Calculated properties

HfSi7C8 (space group P3m1) by GLLB-SC => effective mass of electrons 0.65 m_0
Sr2CoWS6 (space group Fm-3m), at 8 GPa by GGA-PBE => volume per atom 19 Å^3/atom
layered Li2MnO3 by vdW-DF => calculated minimum direct band gap 1.914 eV; vs experiment: optical gap 2.03 eV (roughly, at an unstated temperature, from the optical absorption edge)
TiSnSi2O8 (space group Immm) by GGA-PBE => hole effective mass mh* harmonically averaged over directions 1.844 m_0, G_Hill 127.8 GPa, E_VRH 321.4 GPa, Poisson's ratio (Voigt–Reuss–Hill average) 0.257, longitudinal wave velocity of the polycrystalline aggregate 8.899 km s⁻¹
SnSi5Ge6 (space group C2), +2% biaxial strain in the (010) plane by GGA-PBE => strain energy per atom 7.155 meV atom⁻¹, average in-plane stress (σxx + σyy)/2 (tensile > 0) 2.398 GPa
In2TeS (space group Fdd2) by GGA-PBE => calculated electronic band gap 1.0 eV
Zr2CoNiIn (space group Cmmm), +1.5% biaxial strain in the (001) plane by GGA-PBE => electronic DOS in a window of about ±0.2 eV centered on the Fermi energy 0.633 states/eV per atom
Mg3ZnO4 (space group Cmmm) by GGA-PBE => volume per atom 10 Å^3/atom
ZrSi2O6 (space group C222), +3.6% biaxial strain in the (001) plane by GGA-PBE => strain energy per atom 13.39 meV atom⁻¹, average in-plane stress (σxx + σyy)/2 (tensile > 0) 3.549 GPa
lithium nickel oxide (space group C2/m), at 10 GPa by GGA-PBE => total magnetic moment per atom 0.2 μB/atom
RbFeCl3 (space group P63/mmc), +2% biaxial strain in the (0001) plane, other dimensions held by GGA-PBEsol => total magnetic moment per atom 0.8 μB/atom
Ga8P3As5 (space group R3m) by GGA-PBEsol => formation enthalpy -0.3 eV atom⁻¹
Ti2SSe3 (space group P3m1) by optB88-vdW => G_Hill 17.25 GPa, E_VRH 45.30 GPa, C11 125.1 GPa, C12 43.02 GPa, C13 14.37 GPa, C33 39.12 GPa
Ge2STe (space group Pm), +1.6% biaxial strain in the (001) plane by GGA-PBE => volume per atom 27 Å^3/atom
Pb2SnTi3O9 (space group P-3m1) by r²SCAN => formation enthalpy -2.5 eV atom⁻¹
HgZnBiCl (space group P3m1) by LAK (remark: doubtful: it includes the strain energy of another functional's geometry) => formation enthalpy -0.3 eV atom⁻¹
rock-salt zinc oxide by PBE+D3(BJ) => G_Hill 68.23 GPa, E_VRH 181.5 GPa, energy relative to wurtzite 103.8 meV atom⁻¹; vs experiment: ZnO (P63mc): shear modulus 45.6 GPa (ceramic, pore-free), Young's modulus 127 GPa
NbTiN (space group Pmn21) by GGA-PBEsol => electronic DOS in a window of about ±0.2 eV centered on the Fermi energy 0.403 states/eV per atom
MnPtGe (space group P63/mmc), spins ferromagnetic by GGA-PBEsol (remark: doubtful: it includes the strain energy of another functional's geometry) => formation enthalpy -0.3 eV atom⁻¹
InPtAgGa (space group F-43m) by GGA-PBEsol => average Fermi velocity 7.825 10⁵ m/s
copper gallium telluride (space group R-3m) by optB88-vdW => calculated electronic band gap 0.0 eV; vs experiment: CuGaTe2 (phase not stated): band gap 1.23 eV (298 K, direct)
PtCo3Ge2Si2 (space group Pm), +1% uniaxial strain along [001] by r²SCAN => volume per atom 13 Å^3/atom
Ca2CdGeO5 (space group Pmm2), +1.5% shear strain between [100] and [001] by GGA-PBE => strain energy per atom 0.094 meV atom⁻¹, tangential stress 0.102 GPa
MgZn2Te3 (space group Imm2), +2% biaxial strain in the (001) plane by HSE06+D3(BJ)-ATM => calculated minimum direct band gap 2.327 eV